crystal & space group & system & experimental value & method & remark & result \\
\hline
trigonal ordered Sn₀.₇₅Ge₀.₂₅S₁.₅Se₀.₅ & No. 156 & - & - & optB86b-vdW & - & electron effective mass m* 0.40 m₀ \\
tetragonal SnCs₂Cl₂I₂ & No. 139 & +1.6% (100) biaxial strain, out-of-plane dimension fixed & unstrained SnCs2Cl2I2 (I4/mmm): optical gap = 2.62 eV (powder, diffuse reflectance) & LDA & - & theoretical direct band gap 1.174 eV \\
Hg4Cu4As3P & I4mm & - & - & HSE06 & - & average volume per atom 18 Å³/atom \\
rhombohedral ordered In₀.₁₂₅Ga₀.₈₇₅As & No. 160 & - & - & HSE06 & - & theoretical direct band gap 0.906 eV \\
tetragonal tricalcium aluminate (Ca₃Al₂O₆) & No. 139 & - & Ca3Al2O6 (Pa-3): Young's modulus = 145 GPa & HSE06 & - & theoretical direct band gap 4.407 eV; hole effective mass mh* harmonically averaged over directions 1.001 m₀; arithmetic mean of the Voigt and Reuss shear moduli 77.18 GPa; VRH Young's modulus 197.2 GPa; single-crystal elastic constant C11 225.7 GPa; single-crystal elastic constant C12 174.2 GPa \\
hexagonal ordered Cd₀.₅Zn₀.₅Se & No. 186 & - & - & PBEsol & - & formation energy -0.6 eV atom⁻¹ \\
rhombohedral tungsten ditelluride (WTe₂) & No. 160 & +3% isotropic strain within the (0001) plane & WTe2 (1T', 6-layer polytype): band gap = 0.06 eV (quantum spin Hall monolayer on bilayer graphene/6H-SiC, ARPES) & HSE06 & - & theoretical energy band gap 0.8 eV \\
tetragonal SnMoTi₂ & No. 123 & - & - & PBEsol & - & single-crystal elastic constant C13 111.0 GPa; single-crystal elastic constant C33 221.0 GPa; single-crystal elastic constant C44 76.90 GPa; orientationally averaged unscreened plasma frequency 3.351 eV; bare in-plane plasma frequency ωp,ab 3.209 eV; ħω_p,c 3.619 eV \\
FeSi-type RuSi & P213 & -0.5% uniaxial strain along [110] & - & r2SCAN & - & energy relative to the unstrained structure 0.314 meV/atom; longitudinal stress in uniaxial tension (+) or compression (−) -1.545 GPa \\
tetragonal AlGaInBP₄ & No. 82 & - & - & SCAN & - & formation energy -0.4 eV atom⁻¹ \\
orthorhombic Ir₂VTaO₈ & No. 71 & +1% (001) biaxial strain, out-of-plane dimension fixed & - & r2SCAN & - & lowest optical phonon frequency at Γ (imaginary shown as negative) 73.61 cm-1 \\
tetragonal Al₃CuP₂Se₂ & No. 115 & +1% isotropic strain within the (001) plane & - & r2SCAN & - & energy relative to the unstrained structure 1.470 meV/atom; mean in-plane stress σ∥ (positive = tensile) 1.108 GPa \\
rhombohedral AlNb₂C & No. 160 & with the lattice vectors of Nb₂GaC & - & PBEsol & without LO-TO splitting & top zone-centre optical mode 658 cm-1 \\
Ti2PtNiGe2 & R3m & +1% uniaxial strain along [0001] & - & r2SCAN & - & unit-cell edge length a 4.081 angstrom; lattice constant c 20.31 angstrom; mass density 8.412 g/cm^3; average nearest-neighbor distance 2.464 angstrom; minimum first-shell coordination distance d_min of Ni 2.426 angstrom; longest center-to-vertex distance in the Ni coordination polyhedron 2.487 angstrom \\
rhombohedral zirconium(IV) nitride (Zr₃N₄) & No. 166 & +0.8% isotropic strain within the (0001) plane & unstrained Zr3N4 (cubic Th3P4 type, I-43d): band gap = 1.6 eV (direct; spectroscopy combined with theory, soft X-ray spectroscopy) & HSE06 & - & theoretical direct band gap 2.017 eV \\
orthorhombic MoHfGe & No. 62 & +3% isotropic strain within the (100) plane & - & HSE06 & - & average volume per atom 18 Å³/atom \\
orthorhombic sodium auride (NaAu) & No. 63 & - & - & vdW-DF-cx & - & average DOS within approximately ±0.2 eV of the Fermi level 0.252 states/eV per atom; ⟨vF⟩ 10.72 10⁵ m/s \\
tetragonal Ga₆HfY & No. 123 & - & - & PBEsol & - & ρ(300 K) 14 μΩ cm \\
WZ indium phosphide & - & -3% isotropic strain within the (101̄0) plane & InP (P63mc): a = 4.142, c = 6.801 Å (nanostructure, X-ray diffraction); unstrained InP (zincblende, F-43m): density = 4.8 g/cm³ & r2SCAN & - & lattice constant c 6.638 angstrom; mass density 4.885 g/cm^3; average nearest-neighbor distance 2.519 angstrom; minimum first-shell coordination distance d_min of In 2.519 angstrom; longest center-to-vertex distance in the In coordination polyhedron 2.543 angstrom; strain perpendicular to the (101̄0) plane 2.309 % \\
tetragonal Al₃Rh₄Ti & No. 139 & - & - & PBEsol & - & theoretical energy band gap 0.0 eV \\
trigonal KGeSb & No. 156 & - & - & vdW-DF3-opt2 & - & formation energy -0.3 eV atom⁻¹ \\
CaPdF6 & Fm-3m & +2% biaxial strain in the (111) plane & unstrained CaPdF6 (R-3): volume = 14.18 Å³/atom (diffraction) & LDA & - & average volume per atom 17 Å³/atom \\
orthorhombic Be₄CdS₂Se₃ & No. 44 & - & - & HSE06 & - & theoretical energy band gap 3.1 eV \\
tetragonal Mg₄RbSb₃ & No. 123 & at 2 GPa & - & PBEsol & - & average volume per atom 28 Å³/atom \\
rhombohedral ordered Ga₀.₇₅Al₀.₂₅As₀.₇₅Sb₀.₂₅ & No. 160 & - & - & r2SCAN & - & electron effective mass m* 0.05 m₀ \\
cubic CoMnZrGe & No. 216 & +1.5% isotropic strain within the (001) plane & - & SevenNet-0 (machine-learned potential) & without LO-TO splitting & top zone-centre optical mode 213 cm-1 \\
Cu3Au-type InPt₃ & - & +3.6% strain along [001], no Poisson relaxation & - & PBEsol & - & average DOS within approximately ±0.2 eV of the Fermi level 0.795 states/eV per atom; ⟨vF⟩ 3.725 10⁵ m/s; energy relative to the unstrained structure 18.68 meV/atom; longitudinal stress in uniaxial tension (+) or compression (−) 9.793 GPa \\
CuCrO2 & Cmcm & at 4.5 GPa & - & PBEsol & - & longest center-to-vertex distance in the O coordination polyhedron 1.956 angstrom; relative volume variation -3.071 % \\
Ti2MnFeRu4 & I4/mmm & - & - & HSE06 & - & formation energy -0.5 eV atom⁻¹ \\
cubic RuV₃ & No. 223 & - & - & r2SCAN & - & Poisson's ratio (Hill) 0.332; speed of sound (longitudinal, polycrystalline) 6.772 km s⁻¹; shear sound speed (polycrystalline) 3.395 km s⁻¹; Debye temperature from elastic constants 477.4 K \\
rhombohedral CuCo₃MnZr & No. 160 & - & - & HSE06 & - & average DOS within approximately ±0.4 eV of the Fermi level 0.399 states/eV per atom; spin polarization ratio near the Fermi energy -3.66 %; largest single-site spin moment (m_max) 3.850 Bohr magnetons \\
orthorhombic AlBN₂ & No. 26 & -1.2% isotropic strain within the (100) plane & - & PET-OMat-S (machine-learned potential) & - & energy relative to the unstrained structure 4.757 meV/atom; mean in-plane stress σ∥ (positive = tensile) -7.811 GPa \\